Calculated properties

Crystal, Symmetry, System, Theory, Remark, Maximum atom-resolved spin moment [μ_B], ΔE vs. the undeformed cell [meV/atom], Uniaxial tensile stress (negative in compression) [GPa], experimental value
Mn3O6W, "R-3, #148", -0.5% [11-20] uniaxial strain, DFT (PBEsol), not the ground state, 4.363, 0.143, -0.593, "unstrained Mn3O6W (Ni3TeO6-type, R3): ordered moment = 4.2 μB (for Mn, 5 K, neutron powder diffraction)"